Computed values

* Mn2Fe2Ni [I4mm, tetragonal], +1% uniaxial deformation along [001], cell otherwise fixed: DFT (r2SCAN) density of states within about 0.2 eV of the Fermi energy 0.570 states/eV per atom, spin polarisation near the Fermi level -47.99 %, largest on-site spin moment 3.769 Bohr magnetons, elastic strain energy 7.128 meV atom⁻¹, uniaxial stress σ (positive in tension) -3.296 GPa
* Mg5TiSn2 [C222]: DFT (LDA) mean atomic volume 20.2 A^3/atom
* HfZrPdZn [P4mm]: PET-OMat-S (machine-learned potential) lowest ω_opt(Γ) (< 0 if imaginary) 93.07 cm⁻¹
* HfSn3O8 [Pm, monoclinic]: DFT (r2SCAN) lowest ω_opt(Γ) (< 0 if imaginary) 46.40 cm⁻¹, average electronic part of the relative permittivity 3.788, static refractive index n(0) averaged over directions 1.946
* InGa3Al2N6 [P-4m2]: hybrid DFT (HSE06) computed smallest direct gap 2.687 eV
* CsCl-type PdIn, -1.6% [110] uniaxial strain: SevenNet-l3i5 (machine-learned potential) mean atomic volume 18.1 A^3/atom
* LaNbO4 [I41/a]: hybrid DFT (HSE06) computed smallest direct gap 5.845 eV [observed: LaNbO4 (monoclinic fergusonite, C2/c): band gap = 4.35 eV (powder, UV-vis diffuse reflectance)]
* Ba5In [P4/mmm], +2.4% biaxial strain in the (100) plane, other dimensions held: hybrid DFT (HSE06) (remark: without LO-TO splitting) highest Γ-point phonon frequency 75 cm⁻¹
* In2SnBi2 [C2/m, monoclinic], biaxially strained by -1% in the (100) plane: DFT (r2SCAN) (remark: doubtful) density of states within about 0.2 eV of the Fermi energy 0.430 states/eV per atom, elastic strain energy 1.222 meV atom⁻¹
* CuNi2Co [P4/mmm, tetragonal]: DFT (PBEsol) magnetic moment per atom 0.71 μB/atom
* IrCu3 [Pmm2, orthorhombic]: DFT (PBEsol) enthalpy of formation 0.12 eV per atom
* Sr2HgO2Cl2 [C2/m], +1% biaxial strain in the (001) plane: TASK computed VBM–CBM gap 4.85 eV
* ScInCO [R-3m, rhombohedral]: SevenNet-0 (machine-learned potential) K_0 109 GPa
* NaBC [P-6m2]: DFT (LDA) mean atomic volume 9.2 A^3/atom
* Rb2SeCl4IBr [I4mm], +2.4% biaxial strain in the (110) plane, other dimensions held: DFT (PBEsol) average electronic part of the relative permittivity 3.989, static refractive index n(0) averaged over directions 1.997
* As5P3 [P3m1, trigonal]: r²SCAN+D3(BJ) lowest ω_opt(Γ) (< 0 if imaginary) 81.67 cm⁻¹
* Ca2GeTe3 [P-3m1, trigonal]: TASK computed VBM–CBM gap 2.36 eV
* Nb2Ru [P-3m1, trigonal], under an applied pressure of 2 GPa: DFT (PBEsol) mean atomic volume 15.9 A^3/atom
* AuInI4 [I-4, tetragonal]: hybrid DFT (HSE06) computed VBM–CBM gap 2.62 eV
* InO [I4/mmm]: PBEsol+D3(BJ)-ATM computed VBM–CBM gap 0.66 eV
* B2AsSb [R3m, rhombohedral], -3% [1-100] uniaxial strain: GW (G0W0@HSE06) computed smallest direct gap 2.354 eV
* HfW2TiSi4 [Pm]: DFT (r2SCAN) enthalpy of formation -0.39 eV per atom
* ordered GaTe0.5S0.5 [R3m, rhombohedral]: DFT (PBEsol) mean atomic volume 21.2 A^3/atom
* Sr2ZnCuO4 [Amm2, orthorhombic]: BLYP magnetic moment per atom 0.00 μB/atom